Simulation summary

Task: estimate the GGA-PBE result for GeSi2N4 (Cc) (+1% uniaxial strain along [010]).
Answer: lattice parameter a 6.542 Å, b-axis lattice constant 9.486 Å, cell length c 5.713 Å, crystal density 4.217 g/cm^3, mean NN distance 1.764 Å and smallest first-neighbour distance of silicon 1.729 Å

Q: What does PBE+U give for ScV₂SbO₆ (R3, No. 146)?
A: The average volume per atom is 11.9 Å^3/atom.

Task: estimate the GGA-PBE result for Fe₂Pt₃Pd₃ (P4mm, No. 99) (-0.75% (001) biaxial strain).
Answer: average volume per atom 14.7 Å^3/atom

Q: What does GGA-PBE give for Na2CoSiO4 (C2/m) (remark: doubtful: the gap is so narrow that the bands may be inverted)?
A: The harmonic average of the effective mass of holes over crystal directions is 4.044 m0.

Q: What does r²SCAN give for TaWAs₂ (Pmm2, No. 25)?
A: The maximum first-shell W–neighbour separation r_max is 2.574 Å.

Q: What does GFN1-xTB (tight binding) give for ordered Si₀.₅Ge₀.₅ (Pmma, No. 51)?
A: The bulk modulus K is 77 GPa.

In the lab, unstrained BP (zinc blende, F-43m) shows a highest zone-centre phonon of 794 cm⁻¹ (300 K, Raman scattering).
Q: What does GGA-PBEsol give for zinc-blende boron phosphide (F4̄3m, No. 216) (biaxially strained by +3% in the (001) plane, cell otherwise fixed) (remark: without LO-TO splitting)?
A: The top zone-centre optical mode is 765 cm^-1.

Task: estimate the r2SCAN+rVV10 result for NiN₆H₁₂O₄ (C2/m, No. 12).
Answer: calculated band gap 1.66 eV

Task: estimate the vdW-DF-C09 result for Ge₂Sc₂STe₄ (R3m, No. 160).
Answer: calculated band gap 0.00 eV

Task: estimate the r2SCAN+D3(BJ) result for Cd₂ZnCl₆ (P3̄m1, No. 164) (ε_[112̄0] = +4.5%, uniaxial) (remark: doubtful).
Answer: harmonic average of the effective mass of holes over crystal directions 1.361 m0

Task: estimate the r²SCAN result for Sn₄PtTe₁₀ (P3̄m1, No. 164) (P = 8 GPa).
Answer: electronic density of states near the Fermi level (within about 0.4 eV) 0.424 states/eV per atom

Q: What does vdW-DF-C09 give for AgY₂Zn₈In (Pmmm, No. 47)?
A: The formation energy from the elements is -0.27 eV atom⁻¹.

Task: estimate the GGA-PBEsol result for LiGaSiO₄ (C2/m, No. 12) (P = 12 GPa).
Answer: static dielectric constant 9.4

Task: estimate the GGA-PBEsol result for ordered CaHf₀.₅Zr₀.₅O₃ (Fm3̄m, No. 225).
Answer: formation energy from the elements -3.29 eV atom⁻¹

Q: What does PET-OMat-S (machine-learned potential) give for PbZnS2 (R-3m)?
A: The bulk modulus K is 63 GPa.

Q: What does GGA-PBE give for CoAg (P6₃/mmc, No. 194)?
A: The magnetic moment is 0.86 μB per atom.

Task: estimate the GGA-PBE result for ZrNbTi2Si4 (Pmmm).
Answer: average volume per atom 16.0 Å^3/atom

Task: estimate the GGA-PBE result for Sr₂HgB₂O₆ (R3̄m, No. 166) (biaxially strained by -3% in the (0001) plane, cell otherwise fixed).
Answer: m_e* 0.36 m0

As measured, unstrained NiS (R3m) has a volume of 14.02 Å³/atom (diffraction).
Q: What does revPBE give for nickel(II) sulfide (NiS) (Fm3̄m, No. 225) (+1% (001) biaxial strain)?
A: The average volume per atom is 13.6 Å^3/atom.

Q: What does LDA give for Co₂NiSi₆ (P3̄m1, No. 164) (P = 12 GPa)?
A: The electronic density of states near the Fermi level (within about 0.2 eV) is 0.207 states/eV per atom.

Q: What does revTPSS give for Ti₆InSb (P6̄m2, No. 187) (P = 7.5 GPa)?
A: The calculated band gap is 0.00 eV.

Task: estimate the rev-vdW-DF2 result for SnPbO₂ (Cm, No. 8).
Answer: ⟨d⟩ from the Pb site to its 2 NNs 2.294 Å

Q: What does PW91 give for Ti₄AlN₃ (P6₃/mmc, No. 194)?
A: The formation energy from the elements is -1.69 eV atom⁻¹.

Task: estimate the GGA-PBE result for ordered Sn₀.₅Si₀.₅O₂ (P3̄m1, No. 164).
Answer: calculated E_g (direct) 1.831 eV

Task: estimate the r2SCAN+D3(BJ) result for ordered MoS₀.₂₅Se₁.₇₅ (P3m1, No. 156) (+2% (0001) biaxial strain).
Answer: m_e* 0.62 m0

Q: What does GGA-PBEsol give for MoPd₂Co₃Si₃ (Amm2, No. 38)?
A: The electronic density of states near the Fermi level (within about 0.2 eV) is 0.739 states/eV per atom.

Q: What does PBE+D3(BJ) give for Cd₃SSeTe (Cm, No. 8) (Cm atomic arrangement with 57% mixed pairs)?
A: The formation energy from the elements is -0.50 eV atom⁻¹.

Measurements on HgS (F-43m) find a highest zone-centre phonon of 177 cm⁻¹ (film, optical spectra).
Q: What does LDA give for metacinnabar (mercury sulfide) (remark: without LO-TO splitting)?
A: The top zone-centre optical mode is 185 cm^-1.

Measurements on CaHfO3 (Pnma) find a = 5.733, b = 7.98, c = 5.57 Å (powder, X-ray diffraction, on the paper's own axes).
Task: estimate the LDA result for orthorhombic CaHfO3 (Pnma) (+1.5% biaxial strain in the (100) plane).
Answer: lattice parameter a 5.603 Å, b-axis lattice constant 7.967 Å, cell length c 5.555 Å, crystal density 7.140 g/cm^3, mean NN distance 2.117 Å and smallest first-neighbour distance of hafnium 2.058 Å

Q: What does GGA-PBEsol give for Cr₃FeO₆ (R3, No. 146) (-3% (0001) biaxial strain)?
A: The magnetic moment is 0.20 μB per atom.

Task: estimate the PET-OMat-S (machine-learned potential) result for Re₂MoO₉ (P4/mmm, No. 123).
Answer: arithmetic mean of the Voigt and Reuss shear moduli 124.3 GPa, Young's modulus (Voigt–Reuss–Hill average) 314.5 GPa, elastic stiffness constant C11 577.6 GPa, elastic stiffness constant C12 44.76 GPa, elastic stiffness constant C13 49.81 GPa and elastic stiffness constant C33 561.5 GPa

Q: What does PET-MAD-S 1.6 (machine-learned potential) give for MgZnSe2 (R-3m) (remark: without LO-TO splitting)?
A: The top zone-centre optical mode is 275 cm^-1.